crystal	symmetry	case	method	remark	result	lab value
ScCs2Cl5	#123	point defect Zr_Sc, site fraction 1/4	vdW-DF2	-	M_tot per cell 1 μ_B; maximum local spin moment 0.607 μ_B	-
AlRh5Ti4	#123	-	r2SCAN+SOC	doubtful: it includes the strain energy of another functional's geometry	E_form -0.88 eV per atom	-
Ni3Mg2O8	#12	point defect Cl_O (next to 1 Mg and 2 Ni), site fraction 1/16	SCAN+rVV10	doubtful: it includes the strain energy of another functional's geometry	ΔE_sub 1.33 eV	-
AlYSi2 (10-11) surface	#164	6.7 Å thick film	HSE	-	electronic DOS in a window of about ±0.2 eV centered on the Fermi energy 0.453 states/eV per atom	-
RuMgO4 (001) surface	#13	12.6 Å thick film	optB86b-vdW	-	electronic DOS in a window of about ±0.2 eV centered on the Fermi energy 0.688 states/eV per atom	-
TaZr3Y3N8	#166	point defect Pb_Zr, site fraction 1/12	r²SCAN	-	ΔE_sub 6.82 eV	-
HfTl2Cl4Br2	#12	-	GGA-PBEsol	-	lattice parameter a 12.59 angstrom; lattice parameter b 6.967 angstrom; lattice parameter c 7.137 angstrom; theoretical density 5.721 g/cm3; average distance from each atom to its closest neighbor 2.660 angstrom; cell angle beta (conventional cell) 124.5 degrees	-
Sc3AlN2	P63/mmc	As substituting for N, 1 in 16	HISS	-	electronic DOS in a window of about ±0.4 eV centered on the Fermi energy 0.248 states/eV per atom	-
ZnCdSeTe	#160	-	GW (G0W0 from r2SCAN)	-	calculated maximum bandgap in the neighbourhood of the Fermi energy 0.671 eV; calculated HOMO-LUMO energy gap ΔEHL 0.671 eV	-
TaZrHf2Se8	#6	ultrathin sheet, 2-layer slab	r2SCAN+D3(BJ)	-	electron work function 5.11 eV	-
Zn3MgC4N8	#166	-	GGA-PBEsol	-	me* 0.64 m₀	-
Ag3AuMg	#63	-	MACE-MPA-0 (machine-learned potential)	-	minimum optical phonon frequency ω_min at the Γ point (imaginary modes negative) 50.37 1/cm	-
RuMoV (100) surface	#129	4.5 Å thick film	GGA-PBEsol	doubtful	electronic DOS in a window of about ±0.2 eV centered on the Fermi energy 1.394 states/eV per atom	-
Cu3Mo2O9	P-1	-	PBEsol+DMFT	-	highest long-lived on-site d-electron moment in the paramagnetic (PM) phase 0.843 μ_B; maximum equal-time d-shell moment 0.941 μ_B	-
Pd2ZrO6 (11-20) surface	#162	7.6 Å thick film	r²SCAN	-	surface energy γ 1.81 J/m²	-
Pb4SSe3	C2/m	(010) surface, 4.3 Å film	HISS	-	IP 5.40 eV	-
GaAlAs2	Pm	-	r²SCAN	-	lattice parameter a 6.946 angstrom; lattice parameter b 4.014 angstrom; lattice parameter c 9.824 angstrom	-
Ga3NiSc3Ge2 (10-10) surface	#189	5.7 Å thick film	HSE	-	calculated energy band gap 0.00 eV	-
ReSc6O12	#148	-	GGA-PBEsol	-	maximum local spin moment 0.504 μ_B	-
MnTlCs2Cl6	#225	-	PBEsol+DMFT	-	highest long-lived on-site d-electron moment in the paramagnetic (PM) phase 4.463 μ_B; maximum equal-time d-shell moment 4.532 μ_B	-
ScY2Ge2 (100) surface	#127	7.3 Å thick film	HSE	-	electronic DOS in a window of about ±0.2 eV centered on the Fermi energy 1.027 states/eV per atom	-
LiAuC2	P-6m2	(11-20) surface, 5.6 Å film	GGA-PBEsol	-	IP 5.76 eV	-
Ni5Rh4 (100) surface	#139	3.9 Å thick film	HSE	-	calculated energy band gap 0.00 eV	-
LiH2N	-	point defect Ni_Li in a sheet, Ni doping level: 8.33%	DFT-LDA	-	calculated HOMO-LUMO energy gap ΔEHL 0.019 eV	-
alpha-manganese sulphate	-	-	r²SCAN	-	lattice parameter a 5.280 angstrom; lattice parameter b 8.050 angstrom; lattice parameter c 6.781 angstrom; theoretical density 3.480 g/cm3; average distance from each atom to its closest neighbor 1.577 angstrom; average nearest-neighbor distance around S (CN = 4) 1.477 angstrom	a = 5.267, b = 8.046, c = 6.848 Å (diffraction, on the paper's own axes), density 3.46 g/cm³ (α, X-ray density, from lattice constants)
ScSbSe2Te	#8	ultrathin sheet, layer number N = 1	HSE06+D3	doubtful	electron affinity (EA) 3.58 eV	-
SrLi2Se2 (11-20) surface	#164	8.6 Å thick film	HSE12s	-	IP 5.39 eV	-
Ga3In5N8	#6	-	DFT-LDA	-	calculated HOMO-LUMO energy gap ΔEHL 0.193 eV	-
Be2Y2SiO7	P-421m	(100) surface, 10.9 Å film	GGA-PBEsol	-	surface energy γ 1.34 J/m²	-
Sc2TaBC	C2	-	r²SCAN	-	shear sound speed (polycrystalline) 3.710 km s⁻¹; θD from the mean sound velocity 490.6 K	-
CaSr2 (110) surface	#139	8.7 Å thick film	HSE12	-	calculated energy band gap 0.00 eV	-
Mg5S4Se	#139	-	DFT-LDA	-	single-crystal elastic constant C13 41.15 GPa; single-crystal elastic constant C33 157.1 GPa; single-crystal elastic constant C44 54.08 GPa; Poisson's ratio νH in the Hill approximation 0.217; longitudinal sound velocity vl (polycrystalline) 7.004 km s⁻¹; shear sound speed (polycrystalline) 4.210 km s⁻¹	-